[r²SCAN] YSc2Ir3(101) surface (P4/mmm), 12.3 Å film: theoretical E_gap = 0.0 eV
[r²SCAN] YRhPt2 (P4/mmm), neutral platinum on the yttrium site (PtY), 32-atom cell, from the pure elements: formation energy = 3.8 eV
[GGA-PBEsol] MgHg2Se3(100) surface (Imm2), 8.6 Å film: valence band maximum below the vacuum level = 5.7 eV
[GGA-PBEsol] Ca3Zn5Ru2O12 (R32): volume = 12 Å³/atom
[rVV10] YCoAl5 (P4/mmm), iron-for-cobalt substitution (FeCo), 25% Fe: mean density of states in a window of roughly ±0.4 eV centred on EF = 0.330 states/eV per atom
[r²SCAN] IrCu3(10-10) surface (P63/mmc), 9.0 Å film: mean nearest-neighbour distance = 2.521 Å, vertical distance between the film's topmost and bottommost nuclei = 7.373 Å, min. internuclear distance = 2.501 Å
[PET-MAD-S 1.6 (machine-learned potential)] NbRhPtCu (I-4m2) (remark: without LO-TO splitting): highest Γ-point phonon frequency = 197 cm^-1
[r²SCAN] LaSb (P4/mmm), (110) surface, 14.6 Å film: mean nearest-neighbour distance = 3.390 Å, vertical distance between the film's topmost and bottommost nuclei = 12.07 Å, min. internuclear distance = 3.315 Å
[HISS] HfZr2Co3(10-10) surface (P-3m1), 7.7 Å film (remark: doubtful): electron work function = 3.6 eV
[vdW-DF-cx] La4CoSb2 (Cmmm): theoretical E_gap = 0.0 eV
[r²SCAN+rVV10] TiCl2 (R3m), isolated sheet, 2 layers: me* = 1.49 mₑ
[LDA] Cs4TlCl5(110) surface (I4), 15.1 Å film: valence band maximum below the vacuum level = 5.3 eV
[GGA-PBEsol] TiMo5Ge2 (P-4m2), neutral molybdenum vacancy (VMo) (next to 4 Ge, 8 Mo and 2 Ti), 32-atom cell: mean density of states in a window of roughly ±0.4 eV centred on EF = 0.571 states/eV per atom
[r²SCAN] Ta3V4Sn (P4/mmm): unit-cell parameter a = 4.506 Å, lattice constant c = 6.297 Å
[GW (G0W0 from r²SCAN)] Sn3O4 (P21/c), lead-for-tin substitution (PbSn) (3-fold site), 1 in 12: theoretical widest gap in the density of states around EF = 2.789 eV, theoretical E_LUMO − E_HOMO = 2.789 eV; vs experiment: Sn3O4 (P21/c): band gap 2.46 eV (powder, nanostructure, UV-vis diffuse reflectance)
[HISS] VPd(110) surface (Pnma), 7.9 Å film: mean density of states in a window of roughly ±0.2 eV centred on EF = 0.509 states/eV per atom
[HSE06] Cd2ZnS3(10-10) surface (P63mc), 10.4 Å film: theoretical minimum direct energy gap = 2.587 eV
[HISS+SOC] RuSbAs(110) surface (P21/c), 12.4 Å film (remark: doubtful): electron affinity (EA) = 4.6 eV
[HSE06] TiTa2Ru4Al(11-20) surface (R-3m), 4.3 Å film: mean density of states in a window of roughly ±0.2 eV centred on EF = 0.482 states/eV per atom
[r²SCAN+SOC] Ti5ReMo2 (Pmm2): volume = 16 Å³/atom
[PET-OMat-S (machine-learned potential)] InAl2AsSb2 (Imm2): lowest optical phonon frequency at Γ (imaginary shown as negative) = 57.41 cm^-1
[PET-OMat-S (machine-learned potential)] Sc4Co2Au(0001) surface (R-3m), 14.2 Å film: E_surf = 1.0 J/m2
[r²SCAN] Ga2Al2N3As (P1), germanium-for-arsenic substitution (GeAs) (next to 1 Al and 3 Ga), 1 in 4: substitutional energy = 0.9 eV
[GGA-PBEsol] CuHg2InSe4(010) surface (Cm), 6.3 Å film: valence band maximum below the vacuum level = 5.0 eV